First-principles data

MnRuZn4 (Immm) was studied in MACE-MPA-0 (machine-learned potential) (remark: not the ground state), where its mean atomic volume equals 14.0 Å^3/atom. trigonal InTi3Zr3Hf (P3m1, No. 156) was studied in r²SCAN, where its mean atomic volume equals 20.7 Å^3/atom. monoclinic PdCaGe (P2_1/c, No. 14) was studied in MACE-MPA-0 (machine-learned potential) (remark: without LO-TO splitting), where its top zone-centre optical mode equals 219 1/cm. Within r²SCAN, orthorhombic Ti2CaBaO6 (Amm2, No. 38) (+3% biaxial strain parallel to (010), zero out-of-plane strain) is found to have an average distance from each atom to its closest neighbor of 2.033 Å, a shortest Ca nearest-neighbour distance of 2.389 Å and a first-shell Ca bond distance (max.) of 3.051 Å. Within MACE-MPA-0 (machine-learned potential), rhombohedral CoMn3V2Si2 (R3m, No. 160) is found to have a shear modulus (VRH average) of 111.1 GPa, a VRH Young's modulus of 289.4 GPa, a second-order elastic constant C11 of 401.4 GPa, a second-order elastic constant C12 of 173.4 GPa, a second-order elastic constant C13 of 159.4 GPa and a second-order elastic constant C33 of 404.8 GPa. Within PET-OMAD-S (machine-learned potential), monoclinic W2Pb2N5 (C2/m, No. 12) is found to have a compression modulus of 82 GPa. monoclinic ZnMgSSe (P2/m, No. 10) (at 6 gigapascals) was studied in r²SCAN, where its first-shell Se bond distance (max.) equals 2.630 Å and its relative volume variation equals -6.363 %. Within GGA-PBEsol, monoclinic AuAgK2Te2 (C2/m, No. 12) is found to have a mean atomic volume of 33.7 Å^3/atom. Within vdW-DF2, orthorhombic perovskite NbKO3 (at 2.5 gigapascals) is found to have a calculated band gap Eg of 1.83 eV. Within LDA, TiVS4 (P-3m1) (remark: doubtful) is found to have a formation energy from the elements of -1.26 eV/atom. Experimentally, unstrained FeGe (P6/mmm) has an ordered moment of 1.6 μB (single crystal, for Fe, 4.2 K, single-crystal neutron diffraction). hexagonal FeGe (P6/mmm) (+3% uniaxial strain along [0001]) was studied in r²SCAN-L, where its D(E) averaged from about 0.2 eV below to about 0.2 eV above EF equals 0.805 states/eV per atom, its electron spin polarization in an energy window around EF equals -0.33 % and its maximum spin magnetic moment on a single atom equals 2.032 Bohr magnetons. Measurements on unstrained FeB (Pnma) find a band gap of 0 eV (a metal, no gap). FeB (P-6m2) (+1.5% uniaxial strain along [1-100]) was studied in HSE12s, where its calculated band gap Eg equals 0.00 eV. Within HSE06, CoNi3 (I4/mmm) (remark: doubtful: it includes the strain energy of another functional's geometry) is found to have a formation energy from the elements of -0.09 eV/atom. Within LDA, trigonal Bi2SrSe6 (P-31m, No. 162) is found to have a D(E) averaged from about 0.2 eV below to about 0.2 eV above EF of 0.526 states/eV per atom. orthorhombic CdSnPbSe3 (Imm2, No. 44) was studied in SevenNet-0 (machine-learned potential), where its min. optical phonon freq. at Γ (imag. as negative) equals -52.39 1/cm. Within GGA-PBEsol, monoclinic Ag2CO3 ([001] axis strained uniaxially by +1%) (remark: doubtful: it relaxed to a cell whose proportions differ from the given one's by over 8%) is found to have a me* of 0.79 m_0. K4InBrCl4 (Cm) (-1.2% biaxial strain in the (001) plane) was studied in HSE06, where its calculated min. direct gap equals 4.025 eV. monoclinic Sn3SiS4Se4 (P2/m, No. 10) (+1.5% biaxial strain parallel to (100), zero out-of-plane strain) was studied in mBJ, where its hole effective mass (harmonic mean over directions) equals 1.550 m_0. Within mTASK, trigonal ZrSn2S3Te3 (P3m1, No. 156) ([11-20] axis strained uniaxially by +0.8%) is found to have a calculated band gap Eg of 0.00 eV. tetragonal OsK3S4 (I4/mmm, No. 139) was studied in GGA-PBEsol, where its formation energy from the elements equals -0.52 eV/atom. HfNb3Co8Al4 (Pm-3m) was studied in GGA-PBEsol, where its formation energy from the elements equals -0.45 eV/atom. Within r²SCAN, tetragonal RhLi3O4 (I4/mmm, No. 139) is found to have a mean atomic volume of 10.2 Å^3/atom. Within PET-OMat-S (machine-learned potential), monoclinic Ni4PdCo (Pm, No. 6) is found to have a compression modulus of 190 GPa. orthorhombic Bi4Hg2Ba (Cmmm, No. 65) was studied in r²SCAN+D3(BJ), where its density ρ equals 10.27 g/cm^3, its average distance from each atom to its closest neighbor equals 3.062 Å, its unit-cell parameter a equals 4.705 Å, its b-axis lattice constant equals 19.64 Å, its unit cell dimension c equals 4.808 Å and its average Hg-site bond length (5 nearest neighbors) equals 3.009 Å.